DFT results

Task: estimate the PET-OMAD-S (machine-learned potential) result for Cd3PbS4 in R3m.
Answer: atomic volume 27 A^3/atom

Task: estimate the DFT (PBE) result for orthorhombic FeS2.
Answer: electron effective mass 1.52 m0

Q: What does DFT (PBE) give for MoWTa in Fmm2 (-3% strain applied along the [100] axis)?
A: The atomic volume is 16 A^3/atom.

Q: What does MACE-MPA-0 (machine-learned potential) give for NbLi2PO6 in R3?
A: The bulk modulus K is 85 GPa.

Q: What does DFT-LDA give for NiSi in Pmmn (ε = +2.4% along [010], all other strain components zero) (remark: without LO-TO splitting)?
A: The top zone-centre optical mode is 423 cm-1.
In experiments on NiSi (Pnma), the highest zone-centre phonon is 398 cm⁻¹ (film, Raman scattering at room temperature).

Task: estimate the DFT (PBEsol) result for PtCo3Mn2 in Cmmm (remark: doubtful).
Answer: magnetization M 1.7 μ_B/atom

Q: What does SCAN give for KLiNb2O6 in R3m (-0.8% biaxial strain in the (0001) plane)?
A: The atomic volume is 15 A^3/atom.

Task: estimate the HSE06@PBE result for LiSbTe2 in P-3m1.
Answer: calculated smallest valence-to-conduction band gap at the same k-point 1.123 eV

Q: What does rev-vdW-DF2 give for Ti2PbGeO6 in P4mm?
A: The lattice parameter a is 3.807 Å, the lattice constant c is 8.987 Å, the D_calc is 6.013 g/cm3 and the mean distance to the closest neighbouring atom is 1.956 Å.

Task: estimate the HSE06 hybrid DFT result for a sheet of ordered In0.5Ga0.5Se.
Answer: ionisation energy 6.4 eV

Task: estimate the DFT (PBEsol) result for ZrPbO3 in Amm2 (ε_biax = -3% in the (100) plane).
Answer: distance from Pb to its farthest first-shell neighbor 2.651 Å and perpendicular strain ε⊥ along the (100) normal 2.112 %

Q: What does revPBE give for a sheet of P (+1.6% in-plane biaxial strain)?
A: The E_vac − E_CBM is 3.9 eV.